DFT results

compound, symmetry, case, theory, remark, cell volume per atom [Å³/atom], experimental value
CaZn₄, "I4/mmm, #139", -, hybrid DFT (HSE06), -, 19.5, -
ReAlPb, "I4mm, #107", -, DFT-PBEsol, -, 17.4, -
In2Se5S, P1, -1% uniaxial strain along [001], rVV10, -, 28.7, -
Ni₅SiAs, "P4/mmm, #123", -, DFT (r2SCAN), -, 11.6, -
Mg₂TiAl, "P4/mmm, #123", -, DFT-PBEsol, -, 18.1, -
CuGe₂P₃, "Cm, #8", -, HSEsol, -, 18.8, -
Mg₃STe₂, "P3̄m1, #164", -1% isotropic strain within the (101̄0) plane, DFT (r2SCAN), -, 23.0, -
HfPdCu, I4mm, -, PET-MAD-S 1.6 (machine-learned potential), -, 16.0, -
MgZr2Rh, P4mm, at 4.5 GPa, hybrid DFT (HSE06), -, 18.7, -
IrSb₂, "Fm3̄m, #225", -, DFT (LDA), -, 22.0, -
AgCu₄Sn, "F4̄3m, #216", -, hybrid DFT (HSE06), -, 14.6, -
Zr2P2TeSe, Imm2, -, DFT (r2SCAN), -, 20.6, -
Ba3SrHf4O12, Amm2, +3.6% biaxial strain in the (001) plane, DFT (r2SCAN), doubtful, 15.1, -
filled beta-cristobalite-type CsTaN₂, -, -, DFT (r2SCAN), -, 21.9, -
Ag₂GeS₂Te, "Cmc2₁, #36", -, HISS, -, 25.3, -
Mg4Cd2TeSe5, P1, +1% uniaxial strain along [001], DFT (r2SCAN), -, 28.3, -
Ag2InGaSSe3, P1, -, hybrid DFT (HSE06), -, 25.8, -
SrZn2AlGe, I4mm, -, PET-OMAD-S (machine-learned potential), -, 19.9, -
Ag₃Ga₂, "P3̄m1, #164", -, DFT-PBEsol, -, 17.7, -
Ti5In, P-62m, +0.5% biaxial strain in the (0001) plane, DFT (r2SCAN), -, 18.0, -
Mg₂Sc₂MoWO₈, "C2/m, #12", external pressure of 5 GPa, hybrid DFT (HSE06), not the ground state, 11.3, -
NbMo2Ru, Ama2, -, DFT (r2SCAN), -, 15.8, -
In3Ga2P3As2, Imm2, -1% biaxial strain in the (001) plane, r2SCAN+D4, -, 24.0, -
tetragonal BaTiO₃, "P4mm, #99", -, DFT-PBEsol, -, 12.7, volume = 12.86 Å³/atom (diffraction)
NaAg₅Po₂F₂, "I4/mmm, #139", -, DFT (r2SCAN), -, 20.5, -
GeSe₂, "C222₁, #20", -, SevenNet-l3i5+D3(BJ) (machine-learned potential), -, 28.9, -
SnGe₄C, "P3m1, #156", -, DFT-PBEsol, -, 20.9, -
ordered SrS₀.₅Se₀.₅, "R3̄m, #166", -, r2SCAN-L, -, 28.9, -
ordered HgS₀.₈Te₀.₂, "I4̄m2, #119", -, Stillinger-Weber (force field), -, 26.6, -
Mg4LaY, F-43m, -4.5% biaxial strain in the (110) plane, MS-PBEl, -, 26.0, -
Nb₃Si₂, "P4/mbm, #127", -, hybrid DFT (HSE06), -, 15.7, -
TaNiSi, "F4̄3m, #216", -2% isotropic strain within the (001) plane, MACE-MPA-0 (machine-learned potential), -, 14.7, -